Crystal, Space group, System, Theory, Calculated band gap [eV], measured
Zn3As2, P42/nmc, -, PBE0, 1.17, Zn3As2 (α): band gap 0.93 eV (298 K)
chiolite (Na5Al3F14), -, -, r²SCANh, 8.93, -
inverse spinel MgFe2O4, Imma, r2SCAN+U relaxed structure, G0W0 from r²SCAN, 2.19, -
RbY(TeO3)2, Pnma, -, PBE0, 5.19, -
YPtSb, F-43m, -, B3LYP, 0.69, band gap 0.16 eV (high-temperature resistivity)
iridarsenite (IrAs2), -, at the r2SCAN geometry, HISS, 1.50, "optical gap 1.0 eV (arsenopyrite type, powder, 298 K, approximate value, diffuse reflectance)"
YCd4O(BO3)3, Cm, -, MS2, 2.28, -
GdScO3, Pnma, at the r2SCAN geometry, HISS, 7.12, -